DFT results

Lu2ZnSe4 (Fd-3m) by DFT-r2SCAN -> shear modulus μ 28 GPa, E 74 GPa
Nb4GaC2(10-10) surface (P6_3/mmc) by DFT-r2SCAN -> E_vac − E_F 4.18 eV
LuBiO3 (R3c) by DFT-HSE06 -> computed band-gap energy 4.42 eV
Pm4HgS2 (R-3m) by r²SCAN+rVV10 -> spectral width of the hyperbolic region 0.00 eV, CIELAB chroma 9, L* colour parameter 73, a* 2, CIE 1976 colour parameter b* 9, smallest principal value of ħω_p 1.99 eV
NaLi3(NH2)4 (I-4) by HSE06+D3 -> computed direct band gap 4.52 eV, ρ_calc 1.34 g cm⁻³, energy relative to the most stable decomposition products 4 meV/atom
Sc2AsSe (I4_1/amd) by DFT-r2SCAN -> net magnetic moment μ 0.00 μ_B/atom
defect chalcopyrite CdAl2Se4 (I-4) by r²SCAN+rVV10 -> B_0 41 GPa; vs experimental value: bulk modulus = 52.1 GPa (at room temperature, by high-pressure x-ray diffraction)
Ag2HgSnTe2S2 (C2) by DFT-r2SCAN -> ρ_calc 6.12 g cm⁻³, energy relative to the most stable decomposition products 50 meV/atom, atomization energy per atom 2.70 eV atom⁻¹